## Bi2Te3 [C2/m]
rVV10 results
volume: 37 Å³ per atom
expt.: Bi2Te3 (R-3m): volume = 33.95 Å³/atom (diffraction)

## Ag2HgGeSe4 [I-42m]
DFT-r2SCAN results
volume: 23 Å³ per atom

## Mg3CdZn2S6 [P3m1]
DFT-PBEsol results
lowest optical phonon at the zone centre (negative if imaginary): 35.10 cm⁻¹
mean electronic relative permittivity: 5.066
mean lattice thermal conductivity at 300 K: 8.765 W/(m K)
lattice thermal conductivity across the c axis at 300 K: 11.09 W/(m K)
mean lattice thermal conductivity at 300 K with a single isotope of each element: 9.104 W/(m K)
long-wavelength refractive index (mean over directions): 2.251

## half-Heusler ZrPtSn
MS1 results
energy of formation: -1.2 eV per atom

## AgCdAsS4 [I-4]
evGW0@r2SCAN results
calculated smallest direct gap: 2.853 eV

## Li3RhO4 [Cmmm]
DFT-PBEsol results
remark: not the ground state
density of states within about 0.2 eV of the Fermi level: 0.201 states/eV per atom
spin polarisation near the Fermi level: -17.05 %
shear modulus (Hill average): 57.26 GPa
Young's modulus (Hill average): 144.3 GPa
largest spin moment on one atom: 0.820 μB
Poisson's ratio (Hill average): 0.260

## ordered Cd0.5Zn0.5O [P-4m2]
AFQMC results
cohesive energy: 3.396 eV/atom

## BaSrIr2Ge6 [Amm2]
PET-OMAD-S (machine-learned potential) results
transverse speed of sound in a polycrystal: 1.981 km/s
elastic Debye temperature: 242.3 K

## ordered Sn0.125Ge0.125Si0.75 [Pm]
DFT-HSE06 results
energy of mixing from SnSi3 and GeSi3 in the P2/m structure: 3.075 meV/atom

## TaVCN [P-3m1]
GAM results
energy of formation: 0.0 eV per atom

## LuCoZn [Imma]
DFT-r2SCAN results
bulk modulus: 119 GPa

## YCuP [P-62m]
DFT-HSE06 results
density of states within about 0.2 eV of the Fermi level: 0.720 states/eV per atom

## cubic ZrN, uniaxially strained by -1.2% along [001]
DFT-PBEsol results
volume: 12 Å³ per atom
expt.: unstrained ZrN (Fm-3m): volume = 11.99 Å³/atom (diffraction)

## Ca2LaS3 [P-3m1]
DFT-r2SCAN results
bulk modulus: 67 GPa

## MnPd2Pt [P4/mmm]
DFT-HSE06 results
lowest optical phonon at the zone centre (negative if imaginary): 130.3 cm⁻¹

## Pt5Pb3 [Cmmm], fixed Rh5Pb3 cell
DFT-r2SCAN results
mean distance to the nearest neighbour: 2.780 Å
mean distance from the Pt site to its first shell of neighbours: 2.922 Å

## Co9AlGa2 [Immm]
DFT-PBEsol results
volume: 11 Å³ per atom

## MgScCu3Ag [R3m]
DFT-HSE06 results
density of states within about 0.2 eV of the Fermi level: 0.427 states/eV per atom

## ScTi2Al4 [I4/mmm]
DFT-HSE06 results
bulk modulus: 107 GPa

## Y3LuB4 [Cm], under biaxial strain of -0.8% in the (001) plane
MACE-MPA-0 (machine-learned potential) results
lowest optical phonon at the zone centre (negative if imaginary): 78.96 cm⁻¹

## Cd2Zn2S3Se [Cmm2], uniaxially strained by +3.6% along [010]
DFT-PBEsol results
remark: without LO-TO splitting
top optical phonon: 289 cm⁻¹

## LaAl [I4/mmm]
DFT-PBEsol results
resistivity from phonons at 300 K (in the basal plane): 99.21 μΩ cm
resistivity from phonons at 300 K (along c): 73.16 μΩ cm
electron-phonon coupling constant λ: 0.718
electrons' mean free path at 300 K: 2.753 nm

## YNiGe2 [Amm2]
DFT-r2SCAN results
density of states within about 0.2 eV of the Fermi level: 0.459 states/eV per atom
mean Fermi velocity: 3.724 10⁵ m/s

## stannite Cu2CdSnS4 [I-42m]
DFT-PBEsol results
volume: 21 Å³ per atom